First-principles data

With r²SCAN+D3(BJ)-ATM, we obtain for CuSn (P6/mmm, no. 191) a formation energy of 0.11 eV per atom.
Calculations on Mg₃SnS₂Te₂ (P3m1, no. 156) (at 6 GPa) with PBEsol yield a calculated band gap of 0.34 eV.
With r²SCAN+rVV10, we obtain for PbP₂Te₄ (R3̄m, no. 166) (on the lattice of PbAs2Te4) a mean distance to the nearest neighbour of 2.901 Å and a mean distance from the P site to its 6 nearest neighbours of 2.875 Å.
With HISS, we obtain for BaCaBeSb₂ (Cmc2₁, no. 36) (+0.8% biaxial strain in the (100) plane) a calculated smallest direct gap of 1.079 eV, an energy relative to the unstrained cell of 0.876 meV/atom and a mean in-plane stress, positive in tension of 0.580 GPa.
Calculations on Pb₄SnSTe₄ (R3̄m, no. 166) with r2SCAN yield a hole mass (harmonic mean over directions) of 0.140 m_e.
Calculations on Al₂TaC₃ (P3̄m1, no. 164) (+1% biaxial strain in the (10-10) plane) with HSE06 yield a lowest optical phonon at the zone centre (negative if imaginary) of -26.93 cm⁻¹.
With r2SCAN, we obtain for BeZn3S2Se2 (Cmm2) (-1% biaxial strain in the (001) plane) a volume of 19.5 Å³ per atom.
With GFN1-xTB (tight binding), we obtain for SnSi3 (P-3m1) (+4.5% uniaxial strain along [0001], other dimensions held) an energy relative to the unstrained cell of 21.37 meV/atom and a uniaxial stress, positive in tension of 5.940 GPa.
Calculations on Li4Sr3SnGeN6 (Cm) with DD-r²SCANH yield a calculated band gap of 3.71 eV.
Calculations on TaWMo₂N₄ (Pmm2, no. 25) with MS-PBEl yield a density of states within about 0.2 eV of the Fermi level of 0.467 states/eV per atom.
With PBEsol+DMFT, we obtain for Co5Si (Amm2) a largest lasting moment of a d shell in the paramagnet of 0.574 μB, a largest instantaneous moment of a d shell of 1.530 μB and a mass enhancement of the quasiparticles of 1.922.
Calculations on LaNiBN (P4/nmm) with r2SCAN yield a lattice constant a of 3.739 Å, a density of 7.126 g/cm³ and a mean distance to the nearest neighbour of 1.893 Å. Experiment gives LaNiBN (P4/nmm) a = 3.72, c = 7.59 Å.
With PET-OMat-S+D3(BJ) (machine-learned potential), we obtain for As₄Se₃SBr₄ (Cm, no. 8) a volume of 26.1 Å³ per atom.
Calculations on RaS₂ (C2/c, no. 15) with DD-r²SCANH yield a calculated band gap of 3.69 eV.
Calculations on rock salt SrTe (Fm3̄m, no. 225) with PBEsol yield a mean lattice thermal conductivity at 300 K of 9.444 W/(m K) and a mean lattice thermal conductivity at 300 K with a single isotope of each element of 9.757 W/(m K).
Calculations on CuGaSnTe₄ (I4̄, no. 82) with HSE06 yield a calculated smallest direct gap of 1.176 eV.